Zr2V3Fe [R-3m] by r2SCAN meta-GGA -> volume 16.1 Å³ per atom
GdScSi [P4/nmm] by r2SCAN+rVV10 -> volume 23.0 Å³ per atom
SrNiIr [Imma] by r2SCAN meta-GGA -> net magnetic moment 0.11 μB per atom
CsCr3S3 [P63/m] by r2SCAN meta-GGA -> calculated band gap 1.01 eV
Mn4CoGa [Pmn21] by r2SCAN meta-GGA -> largest atomic moment 3.62 μB, magnetisation 0.00 T, size of the spin polarisation at Fermi level 0.0 %, lead of parallel spins over the best other order -169 meV per magnetic atom
MgAlPSe [Pmn21] by r2SCANh -> formation energy -1.07 eV per atom
B2 ZrOs by r2SCAN meta-GGA -> volume 17.5 Å³ per atom [lab value: volume 17.37 Å³/atom (diffraction)]
RbWMo2S3 [P21/m] by r2SCAN+rVV10 -> shear modulus 23 GPa, Young's modulus 59 GPa
K2Pb2BiSb [P3m1] by r2SCAN meta-GGA -> density 5.81 g/cm³, energy above competing phases 7 meV/atom, cohesive energy 2.43 eV/atom
BeCo2O4 [Pnma] by r2SCAN+U -> formation energy -1.74 eV per atom
BeHCl [P21/c] by r2SCAN+rVV10 -> calculated band gap 6.08 eV
Ca2CoNbO6 [P21/c] by r2SCAN meta-GGA -> density 4.96 g/cm³, energy above competing phases 20 meV/atom, cohesive energy 5.99 eV/atom